Computed values

Calculations on BaV6O11 [P63/mmc] with RPBE yield an a-axis lattice constant of 5.877 Å and a cell parameter along the c axis of 13.477 Å. With SCAN, we obtain for UB2 [P6/mmm] an a-axis lattice constant of 3.032 Å and a cell parameter along the c axis of 4.018 Å. In the lab, it shows a = 3.136, c = 3.988 Å (AlB2 type). Calculations on C40 VSi2 with optB86b-vdW yield an a-axis lattice constant of 4.557 Å and a cell parameter along the c axis of 6.356 Å. When it is measured, a = 4.571, c = 6.372 Å. With GGA-PBE, we obtain for C15 LuRh2 [Fd-3m] an a-axis lattice constant of 7.478 Å. As measured, LuRh2 (Fd-3m) has a = 7.355 Å (diffraction).